Zr$_2$B$_2$P (space group P$\bar{6}$m2) by DFT (r2SCAN) -> magnetic moment 0.00 μB/atom
TiWB$_2$ (space group Amm2) by DFT (r2SCAN) -> volume 10.2 Å³/atom
Rh$_5$Be$_4$Ge (space group C2/m) by DFT (r2SCAN) -> density 9.21 g/cm³, energy above competing phases 9 meV/atom, cohesive energy 5.29 eV/atom, states at Fermi level 0.26 per eV per atom
Lu4Pt7As6 (space group Im-3m) by DFT (r2SCAN) -> volume 17.9 Å³/atom
LiBi(BO$_3$)$_2$ (space group R$\bar{3}$) by DFT (r2SCAN) -> volume 10.2 Å³/atom
fergusonite neodymium niobate by G₀W₀@r²SCAN (remark: 4f levels left out) -> least direct gap by G0W0 from r2SCAN 5.89 eV, excess of the least direct gap over the band gap by G0W0 from r2SCAN 0.06 eV
Ti$_9$O (space group P$\bar{1}$) by DFT-PBE -> formation energy -0.55 eV/atom
GdIr$_2$Si (space group Cmcm) by DFT (r2SCAN) (remark: the magnetic order is undecided) -> largest atomic moment 7.04 μB, magnetisation 0.00 T, size of the spin polarisation at Fermi level 0.0 %, lead of parallel spins over the best other order -3 meV per magnetic atom
K$_2$MgC$_4$ (space group P4$_2$/nnm) by DFT (r2SCAN) -> density 1.63 g/cm³, cohesive energy 4.65 eV/atom
ErNiB$_2$ (space group Pnma) by DFT-PBE -> shear modulus 92.6 GPa, Young's modulus 231 GPa
LiMn2AsO6 (space group R3) by r²SCAN+U -> density 5.07 g/cm³, energy above competing phases 156 meV/atom
alpha-gadolinium sesquisulfide by DFT-PBE -> largest atomic moment 6.89 μB, magnetisation 0.00 T, lead of parallel spins over the best other order -6.8 meV per magnetic atom
Ba4B2ON4 (space group Cmce) by DFT (r2SCAN) -> volume 19.2 Å³/atom [observed: volume = 19.11 Å³/atom (diffraction)]
thallium tetrafluoroaluminate (TlAlF$_4$) (space group C2/c) by DD-r²SCANH with spin-orbit coupling -> theoretical band gap 6.86 eV
TlSr3Fe2O8 (space group Pmm2) by DFT (r2SCAN) -> volume 13.0 Å³/atom
potassium hexabromotitanate (K$_2$TiBr$_6$) (space group Fm$\bar{3}$m) by DFT (r2SCAN) -> formation energy -1.67 eV/atom [observed: K2TiBr6 (phase not stated): formation enthalpy = -1493 kJ/mol]
cubic perovskite AgNiF$_3$ by DFT (r2SCAN) -> magnetic moment 0.00 μB/atom
Li3Lu3Te2O12 (space group R3) by hybrid DFT (HSE06) -> theoretical band gap 5.11 eV
MnRuH$_3$ (space group R$\bar{3}$c) by DFT (r2SCAN) -> density 6.71 g/cm³, cohesive energy 3.35 eV/atom, states at Fermi level 0.262 per eV per atom
Ni$_5$Si$_3$ (space group Pbam) by DFT-PBE -> magnetic moment 0.00 μB/atom
ScPtIn (space group Pnma) by DFT-PBE -> volume 20.1 Å³/atom
high-temperature lanthanum borate by DFT (r2SCAN) -> volume 12.9 Å³/atom [observed: volume = 12.86 Å³/atom (diffraction)]
Ca$_2$ThS$_3$ (space group P6$_3$/mmc) by hybrid DFT (HSE06) -> theoretical band gap 0.27 eV
zirconium diiodide (ZrI$_2$) (space group Cm) by r²SCAN+D3 -> formation energy -0.99 eV/atom [observed: ZrI2 (phase not stated): formation enthalpy = -62 kcal/mol, or -0.896 eV/atom (298 K)]
LiNiCuGa (space group F$\bar{4}$3m) by DFT (r2SCAN) -> magnetic moment 0.00 μB/atom
Ho3NiGe2 (space group Pnma) by DFT (r2SCAN) -> volume 21.7 Å³/atom
PdTeBrCl (space group P$\bar{1}$) by hybrid DFT (HSE06) -> theoretical band gap 1.48 eV
K$_2$NaTlF$_6$ (space group Fm$\bar{3}$m) by hybrid DFT (HSE06) -> volume 16.8 Å³/atom
CaBeC (space group Pnma) by AFQMC on cohesion (against r²SCAN) -> correction by AFQMC to the cohesive energy -0.25 eV per atom
LiCoFe$_4$O$_8$ (space group Cm) by r²SCAN+U -> density 4.72 g/cm³
LiCuS (space group Ibam) by HSEsol -> theoretical band gap 2.52 eV [observed: LiCuS (phase not stated): optical gap = 2.5 eV (assuming forbidden direct transition, sputtered film, optical transmission and reflection)]
U$_4$BeSi$_3$ (space group Pm) by DFT (r2SCAN) -> largest atomic moment 1.18 μB, magnetisation 0.00 T, size of the spin polarisation at Fermi level 0.0 %